{"formula": "InGaSeTe", "sg": "P-6m2", "xc": "LDA", "lowest optical phonon at the zone centre (negative if imaginary) [cm⁻¹]": 19.36}
{"formula": "SbTaN₂O", "sg": "Fmmm", "xc": "optB88-vdW", "mean electron mass [m_e]": 0.21}
{"formula": "Tl₄TiSnF₁₂", "sg": "P3̄m1", "xc": "LDA", "remark": "doubtful", "mean electron mass [m_e]": 5.89}
{"formula": "HfNb₂N₃", "sg": "I4/mmm", "case": "lattice parameters set to HfZr₂N₃ values", "xc": "r2SCAN", "density of states within about 0.2 eV of the Fermi level [states/eV per atom]": 0.371}
{"formula": "Li₂TaNbO₆", "sg": "C2", "xc": "PBE", "hole mass (harmonic mean over directions) [m_e]": 1.487}
{"formula": "CaHfO2", "sg": "R3m", "xc": "PBEsol", "volume [Å³/atom]": 17.0}
{"formula": "Sn₂CGe", "sg": "P3m1", "xc": "PBE", "remark": "doubtful", "density of states within about 0.2 eV of the Fermi level [states/eV per atom]": 0.214, "mean Fermi velocity [10⁵ m/s]": 3.980}
{"formula": "ordered AgCl₀.₈Br₀.₂", "sg": "I4/mmm", "xc": "PBE+D3(BJ)", "mean electron mass [m_e]": 0.25}
{"formula": "ordered In₀.₅Ga₀.₅P", "sg": "Aem2", "xc": "PW91", "remark": "doubtful: it includes the strain energy of another functional's geometry", "energy of formation [eV/atom]": -0.32}
{"formula": "MoSSe", "case": "2D sheet, in-plane strain: -1%, biaxial", "xc": "Stillinger-Weber (force field)", "remark": "without LO-TO splitting", "top optical phonon [cm-1]": 480}
{"formula": "TaN", "sg": "P6₃/mmc", "xc": "PBE", "volume [Å³/atom]": 10.7, "expt.": "volume 9.89 Å³/atom (diffraction)"}
{"formula": "InAlAsSb", "sg": "R3m", "xc": "PBE", "lowest optical phonon at the zone centre (negative if imaginary) [cm⁻¹]": 45.80}
{"formula": "ordered Sn₀.₂₅Si₀.₇₅O₂", "sg": "P2/m", "case": "ε_[001] = -0.75%, uniaxial", "xc": "PBEsol", "hole mass (harmonic mean over directions) [m_e]": 1.298, "energy relative to the unstrained cell [meV/atom]": 0.437, "uniaxial stress, positive in tension [GPa]": -1.894}
{"formula": "Ca₂CuO₂Cl₂", "sg": "I4/mmm", "xc": "TPSS", "remark": "doubtful: it includes the strain energy of another functional's geometry", "energy of formation [eV/atom]": -2.10}
{"formula": "Pt3NiGeSi3", "sg": "Pm", "case": "+2.25% shear strain between [001] and [010]", "xc": "SCAN", "density of states within about 0.2 eV of the Fermi level [states/eV per atom]": 0.267}
{"formula": "InGa3Se2S2", "sg": "P3m1", "case": "-2.25% biaxial strain in the (0001) plane, other dimensions held", "xc": "LDA", "calculated smallest direct gap [eV]": 1.108}